Calculated properties

| compound | symmetry | system | observed | method | remark | result |
|---|---|---|---|---|---|---|
| W2Mo2S7Se | Cm | -2.4% biaxial strain in the (100) plane | - | GFN1-xTB (tight binding) | - | harmonic mean of the directional hole effective masses 1.055 m₀ |
| Bi₃SbTe₆ | R3m, rhombohedral | (0001) biaxial strain, ε = -1.6% | - | PBE+D3(BJ) | doubtful: the gap is so narrow that the bands may be inverted | harmonic mean of the directional hole effective masses 0.053 m₀ |
| Cl₄Cs₂Hg | P2₁, monoclinic | (010) biaxial strain, ε = +0.8% | - | PBEsol+D3(BJ) | doubtful: it relaxed to a cell whose proportions differ from the given one's by over 8% | harmonic mean of the directional hole effective masses 0.959 m₀; strain-induced change in total energy 0.454 meV/atom; average in-plane normal stress (+ tensile, − compressive) 0.271 GPa |
| GeHfO₄ | Pc, monoclinic | - | - | DFT-LDA | doubtful | harmonic mean of the directional hole effective masses 3.276 m₀ |
| MnO₃Ti | R3c, rhombohedral | at a pressure of 4 GPa | - | r2SCAN meta-GGA | doubtful | harmonic mean of the directional hole effective masses 4.524 m₀ |
| GeO₄Ti | Pmmm, orthorhombic | -1% [100] uniaxial strain | - | DFT (PBE) | - | harmonic mean of the directional hole effective masses 1.847 m₀; strain-induced change in total energy 1.294 meV/atom; uniaxial stress (tension positive) -3.914 GPa |
| CrO₆W | Pm, monoclinic | - | - | PBE+D3(BJ) | doubtful | harmonic mean of the directional hole effective masses 3.406 m₀ |
| AsBInSb | P3m1, trigonal | - | - | r2SCAN meta-GGA | doubtful: the gap is so narrow that the bands may be inverted | harmonic mean of the directional hole effective masses 0.097 m₀ |
| La₂O₆ScY | P4/mmm, tetragonal | - | - | DFT (PBEsol) | doubtful | harmonic mean of the directional hole effective masses 0.681 m₀ |
| C₆Si₅Sn | P3m1, trigonal | - | - | DFT (PBE) | - | harmonic mean of the directional hole effective masses 0.614 m₀ |
| La3Si2N3O4 | Immm | +2.25% biaxial strain in the (001) plane | - | revTPSS | - | harmonic mean of the directional hole effective masses 2.043 m₀ |
| PtS₄Zr | P2/c, monoclinic | at a pressure of 4 GPa | - | r2SCAN+D3(BJ)-ATM | - | harmonic mean of the directional hole effective masses 0.466 m₀ |
| HNaO₄SiZn | P2₁2₁2₁, orthorhombic | - | - | DFT (PBEsol) | doubtful | harmonic mean of the directional hole effective masses 2.106 m₀ |
| ordered Na₀.₅Li₀.₅C | Imm2, orthorhombic | ε_biax = +3% in the (010) plane, all other strains zero | - | PBE+D4 | - | harmonic mean of the directional hole effective masses 1.748 m₀; strain-induced change in total energy 4.629 meV/atom; average in-plane normal stress (+ tensile, − compressive) 1.454 GPa |
| IIn₂P | R3m, rhombohedral | at a pressure of 1 GPa | - | PBE+D3 | - | harmonic mean of the directional hole effective masses 0.410 m₀ |
| Cd₂SSeTe₂Zn₂ | Pmm2, orthorhombic | - | - | DFT (PBE) | doubtful | harmonic mean of the directional hole effective masses 0.150 m₀ |
| 2H-WS2 | P63/mmc | - | WS2 (single layer, P63/mmc): hole mass 0.4 m_e (monolayer, film, 110 K, ARPES) | DFT-LDA | - | harmonic mean of the directional hole effective masses 0.641 m₀ |
| AgH₂NaO₂ | Pma2, orthorhombic | (010) biaxial strain, ε = +2.4% | - | DFT (PBEsol) | doubtful | harmonic mean of the directional hole effective masses 2.515 m₀ |
| Al₂AsInP₂ | P3m1, trigonal | under +2.25% shear between [11̄00] and [112̄0] | - | PBE+D3(BJ) | - | harmonic mean of the directional hole effective masses 0.217 m₀ |
| cubic CsGeBr3 | Pm-3m | - | - | r2SCAN meta-GGA | - | harmonic mean of the directional hole effective masses 0.061 m₀; VRH shear modulus G 15.06 GPa; E_VRH 37.84 GPa; elastic stiffness coefficient c11 54.75 GPa; elastic stiffness coefficient c12 11.51 GPa |
| orthorhombic La₂O₇Ti₂ | Cmc2₁, orthorhombic | under +1.2% shear between [010] and [100] | - | r2SCAN+SOC | doubtful | harmonic mean of the directional hole effective masses 3.542 m₀ |
| AlB₂InN₄ | P3m1, trigonal | - | - | DFT (PBE) | - | harmonic mean of the directional hole effective masses 0.614 m₀; VRH shear modulus G 57.14 GPa; E_VRH 157.0 GPa; elastic stiffness coefficient c11 248.3 GPa; elastic stiffness coefficient c12 205.8 GPa |
| BaO₆PbSrZr | Pmmm, orthorhombic | - | - | r2SCAN meta-GGA | doubtful | harmonic mean of the directional hole effective masses 1.242 m₀ |
| CdMg₂O₅Zn₂ | R3m, rhombohedral | - | - | mBJ | - | harmonic mean of the directional hole effective masses 1.463 m₀ |
| CaO₃Pb | I4/mcm, tetragonal | - | - | LAK | - | harmonic mean of the directional hole effective masses 1.331 m₀ |
| GaScAl2O6 | R3 | -2.25% biaxial strain in the (0001) plane, other dimensions held | - | GLLB-SC | doubtful | harmonic mean of the directional hole effective masses 1.859 m₀ |
| ordered Ge₀.₅Si₀.₅S₂ | I4̄, tetragonal | - | - | LAK | - | harmonic mean of the directional hole effective masses 1.361 m₀ |
| Li2TaNbO6 | R3 | at 1.5 GPa | - | DFT-LDA | doubtful | harmonic mean of the directional hole effective masses 3.123 m₀ |
| Br₂CdHgI₂ | Pmm2, orthorhombic | - | - | PBE+D3(BJ)+SOC | - | harmonic mean of the directional hole effective masses 0.508 m₀ |
| ordered W₀.₅Mo₀.₅O₃ | P2₁/m, monoclinic | -1% [001] uniaxial strain | - | DFT (PBE) | - | harmonic mean of the directional hole effective masses 1.738 m₀ |
| WSSe | - | sheet | - | RPBE | - | harmonic mean of the directional hole effective masses 0.429 m₀ |
| ordered Ti₀.₅Zr₀.₅O₂ | Cmmm, orthorhombic | - | - | PW91 | - | harmonic mean of the directional hole effective masses 1.982 m₀ |